SrCa₄Ni₁₇As₈ (strontium calcium nickel arsenide) [Amm2, orthorhombic]
functional: DFT (PBE)
unit-cell edge length a: 4.015 Å
b-axis length: 25.02 Å
lattice parameter c: 9.140 Å

In₃P₂As [Cm, monoclinic], biaxially strained by -2% in the (001) plane
functional: DFT (PBEsol)
unit-cell edge length a: 17.93 Å
b-axis length: 4.126 Å
lattice parameter c: 8.540 Å
D_calc: 5.195 g/cc
average distance from each atom to its closest neighbor: 2.538 Å
distance from phosphorus to the closest atom in its first coordination shell: 2.520 Å

Pb₂TiSnO₆ (lead titanium tin oxide) [Pmm2, orthorhombic], biaxially strained by +1.5% in the (001) plane
functional: DFT (PBEsol)
unit-cell edge length a: 4.058 Å
b-axis length: 8.054 Å
lattice parameter c: 4.079 Å
D_calc: 8.432 g/cc
average distance from each atom to its closest neighbor: 2.055 Å
distance from titanium to the closest atom in its first coordination shell: 1.775 Å

GdOs₂Pd₂B₄ (gadolinium osmium palladium boride) [P4₂, tetragonal]
functional: PBE+U
unit-cell edge length a: 7.608 Å
lattice parameter c: 4.066 Å

Ga₃AlO₆ (gallium aluminum oxide) [Cm, monoclinic]
functional: DFT (PBE)
unit-cell edge length a: 12.38 Å
b-axis length: 3.056 Å
lattice parameter c: 5.825 Å
D_calc: 5.147 g/cc
average distance from each atom to its closest neighbor: 1.853 Å
angle β between the conventional lattice vectors a and c: 103.5 deg

GeCr₃MnO₇ [P6₃, hexagonal]
functional: PBE+U
unit-cell edge length a: 7.905 Å
lattice parameter c: 4.988 Å

t-LaNbO₄, pressure: 3 GPa
functional: DFT (PBE)
unit-cell edge length a: 5.395 Å
lattice parameter c: 11.59 Å
D_calc: 5.824 g/cc
average distance from each atom to its closest neighbor: 1.976 Å
distance from lanthanum to the closest atom in its first coordination shell: 2.496 Å
longest center-to-vertex distance in the La coordination polyhedron: 2.504 Å
expt.: LaNbO4 (monoclinic, C2/c) at ambient pressure: density 5.906 g/cm³ (powder, X-ray density, XRD unit cell)

TaW2SnSe3S5 [P3m1], +1.6% biaxial strain in the (0001) plane
functional: PBE+D3(BJ)
unit-cell edge length a: 3.368 Å
distance from tungsten to the closest atom in its first coordination shell: 2.446 Å
longest center-to-vertex distance in the W coordination polyhedron: 2.561 Å

Li₈HfO₆ (lithium hafnium oxide) [R3̄, rhombohedral]
functional: DFT (PBE)
unit-cell edge length a: 5.492 Å
lattice parameter c: 15.48 Å
D_calc: 4.065 g/cc
average distance from each atom to its closest neighbor: 1.942 Å

BaCaPI [Pmm2]
functional: DFT (PBEsol)
unit-cell edge length a: 4.710 Å
b-axis length: 4.880 Å
lattice parameter c: 7.690 Å
D_calc: 3.150 g/cc
average distance from each atom to its closest neighbor: 2.900 Å

BaSr2Nb3O9 [P4/mmm], +0.8% biaxial strain in the (110) plane
functional: r2SCAN meta-GGA
unit-cell edge length a: 4.055 Å
lattice parameter c: 12.31 Å
D_calc: 6.032 g/cc
average distance from each atom to its closest neighbor: 2.195 Å
distance from barium to the closest atom in its first coordination shell: 2.846 Å
longest center-to-vertex distance in the Ba coordination polyhedron: 2.933 Å

VMoN₂ (vanadium molybdenum nitride) [P3̄m1, trigonal], biaxially strained by +3% in the (0001) plane
functional: DFT (PBEsol)
unit-cell edge length a: 2.863 Å
lattice parameter c: 5.366 Å
D_calc: 7.623 g/cc
average distance from each atom to its closest neighbor: 2.105 Å
distance from vanadium to the closest atom in its first coordination shell: 2.081 Å
longest center-to-vertex distance in the V coordination polyhedron: 2.081 Å

α-quartz-type CO₂
functional: DFT (PBEsol)
unit-cell edge length a: 4.028 Å
lattice parameter c: 4.593 Å
D_calc: 3.397 g/cc
average distance from each atom to its closest neighbor: 1.394 Å
expt.: CO2 (solid, Pa-3): density 1.568 g/cm³ (solid)

SiO₂ [P6₃22, hexagonal]
functional: DFT (PBE)
unit-cell edge length a: 5.113 Å
lattice parameter c: 8.629 Å
D_calc: 2.043 g/cc
average distance from each atom to its closest neighbor: 1.620 Å
distance from oxygen to the closest atom in its first coordination shell: 1.615 Å
longest center-to-vertex distance in the O coordination polyhedron: 1.624 Å
expt.: a = 5.01 Å (β-tridymite (intermediate)); SiO2 (hexagonal): density 2650 kg/m³ (298 K)

Cu₂InAlO₄ (copper indium aluminum oxide) [P2/m, monoclinic], biaxially strained by -2.4% in the (001) plane
functional: DFT (PBE)
unit-cell edge length a: 5.343 Å
b-axis length: 3.029 Å
lattice parameter c: 6.084 Å
D_calc: 5.879 g/cc
average distance from each atom to its closest neighbor: 1.908 Å
distance from oxygen to the closest atom in its first coordination shell: 1.857 Å

Zr₂TaNbSi₄ (zirconium tantalum niobium silicide) [P2/m, monoclinic], biaxially strained by -1% in the (100) plane
functional: r2SCAN meta-GGA
unit-cell edge length a: 6.508 Å
b-axis length: 3.673 Å
lattice parameter c: 6.394 Å
D_calc: 6.530 g/cc
average distance from each atom to its closest neighbor: 2.600 Å
distance from silicon to the closest atom in its first coordination shell: 2.575 Å

diamond-cubic Ge
functional: DFT (PBE)
unit-cell edge length a: 5.757 Å
D_calc: 5.057 g/cc
average distance from each atom to its closest neighbor: 2.493 Å
expt.: a = 5.657 Å (diamond), density 5.32 g/cm³ (diamond, 298 K)

NbTe2, sheet
functional: DFT (PBE)
unit-cell edge length a: 3.697 Å
average distance from each atom to its closest neighbor: 2.820 Å
thickness t measured between outermost atomic centres: 3.685 Å
distance from niobium to the closest atom in its first coordination shell: 2.820 Å
longest center-to-vertex distance in the Nb coordination polyhedron: 2.820 Å

BaNiAs (barium nickel arsenide) [P2₁3, cubic]
functional: DFT (PBE)
unit-cell edge length a: 6.562 Å

YSc5N6 [P-3m1], +1.2% biaxial strain in the (0001) plane
functional: DFT (PBEsol)
unit-cell edge length a: 3.248 Å
lattice parameter c: 15.64 Å
D_calc: 4.623 g/cc
average distance from each atom to its closest neighbor: 2.276 Å
distance from nitrogen to the closest atom in its first coordination shell: 2.267 Å
longest center-to-vertex distance in the N coordination polyhedron: 2.364 Å

Sc₂InGaO₆ (scandium indium gallium oxide) [P3̄m1, trigonal], biaxially strained by +1% in the (0001) plane
functional: DFT (PBEsol)
unit-cell edge length a: 3.401 Å
lattice parameter c: 12.32 Å
D_calc: 4.982 g/cc
average distance from each atom to its closest neighbor: 2.070 Å
distance from gallium to the closest atom in its first coordination shell: 2.154 Å
longest center-to-vertex distance in the Ga coordination polyhedron: 2.154 Å

cotunnite-type CaH2 [Pnma]
functional: DFT (PBE)
unit-cell edge length a: 5.902 Å
b-axis length: 3.571 Å
lattice parameter c: 6.766 Å
D_calc: 1.961 g/cc
average distance from each atom to its closest neighbor: 2.291 Å
distance from calcium to the closest atom in its first coordination shell: 2.243 Å
expt.: a = 5.97, b = 3.602, c = 6.834 Å (150 K, diffraction, on the paper's own axes), density 1.9 g/cm³ (298 K)

wurtzite ZnSe, biaxially strained by +1.5% in the (0001) plane
functional: DFT (PBE)
unit-cell edge length a: 4.109 Å
lattice parameter c: 6.599 Å
D_calc: 4.968 g/cc
average distance from each atom to its closest neighbor: 2.493 Å
distance from zinc to the closest atom in its first coordination shell: 2.493 Å
longest center-to-vertex distance in the Zn coordination polyhedron: 2.506 Å
expt.: unstrained ZnSe (hexagonal, P63mc): a = 3.996, c = 6.53 Å; unstrained ZnSe (wurtzite, P63mc): density 5.266 g/cm³

SrMn₂V₂O₈ (strontium manganese vanadium oxide) [R3̄, rhombohedral]
functional: PBE+U
unit-cell edge length a: 5.254 Å
lattice parameter c: 21.52 Å